1. ordered Ga1.5Al1.5BiN2 [Cm]: PET-OMat-S (machine-learned potential) (remark: without LO-TO splitting) highest phonon wavenumber at q = 0 (without LO–TO splitting) 688 cm⁻¹
2. barium boride [Pm-3m], +1.5% isotropic strain within the (111) plane: GGA-PBEsol volume per atom 11.2 A^3/atom; vs measured: unstrained BaB6 (Pm-3m): volume 11.11 Å³/atom (diffraction)
3. PbSi4CGe4 [Imm2]: vdW-DF-C09 electronic density of states near the Fermi level (within about 0.2 eV) 0.137 states/eV per atom
4. Ba2ZrPbO6 [Fm-3m], -3% (001) biaxial strain, out-of-plane dimension fixed: GGA-PBEsol (remark: doubtful) electron effective mass 0.36 m0
5. ordered Ge0.5Si0.5O2 [Cmmm]: SevenNet-l3i5 (machine-learned potential) formation energy -2.10 eV per atom
6. Mn3PtTe4 [C2/m], nonmagnetic calculation: r2SCAN+rVV10 calculated electronic band gap 0.00 eV
7. InAlN2 [R3m]: PET-OMAD-S (machine-learned potential) B0 159 GPa
8. SnZnO2 [P4mm], P = 1.5 GPa: r2SCAN+rVV10 a 3.803 Å, lattice constant c 4.356 Å, mass per unit volume 5.695 g/cm^3, average nearest-neighbor distance 2.040 Å, minimum first-shell distance around O 1.991 Å, largest O–ligand distance in the first coordination shell 2.189 Å